DFT results

compound & space group & system & method & result & experiment \\
\hline
monoclinic SnGe2Si2 & C2/m & - & r2SCAN+rVV10 & compression modulus 73 GPa & - \\
orthorhombic RbGa2Al5O2N6 & Cmc2_1 & - & r2SCAN+rVV10 & ΔHf -1.67 eV/atom & - \\
HoWO4Br & P-1 & - & r2SCAN & volume per atom 17.7 Å^3/atom & - \\
zinc-blende InBi & - & (110) surface plane & r2SCAN+rVV10 & E_surf 0.43 J/m^2 & - \\
orthorhombic NiTe2O5 & Pbcn & - & r2SCAN+U & volume per atom 14.4 Å^3/atom & NiTe2O5 (Pnma): volume 14.20 Å³/atom (diffraction) \\
WNiBe & Ama2 & - & r2SCAN & volume per atom 11.1 Å^3/atom & - \\
rhombohedral HfV3MoOs & R3m & - & r2SCAN & net magnetic moment μ 0.00 μ_B/atom & - \\
hexagonal UAl26B54 & P6/mmm & - & r2SCAN & volumetric mass density 3.60 g/cm³; atomization energy per atom 5.38 eV/atom; electronic density of states at the Fermi level N(EF) 0.179 per eV per atom & - \\
ScHf8TiN12 & C2/m & (132) surface & r2SCAN & E_vac − EF 2.61 eV & - \\
trigonal CaNi2O2 & P-3m1 & - & r2SCAN & largest atomic magnetic moment 1.32 μB; μ_0M_s 0.00 T & - \\
orthorhombic Tl2WO6 & Pbcn & - & HSE06 & calculated band gap Eg 1.65 eV & - \\
monoclinic CsNaMnAs2O6 & Pc & - & r2SCAN+U & ΔHf -1.73 eV/atom & - \\